* Ga3Al3As2Sb4 (P3m1): PET-MAD-S 1.6 (machine-learned potential) V/N 27 A^3/atom
* MgO (F-43m): rigid-ion Morse (force field) V/N 12 A^3/atom [measured: MgO (Fm-3m): volume = 9.34 Å³/atom (diffraction)]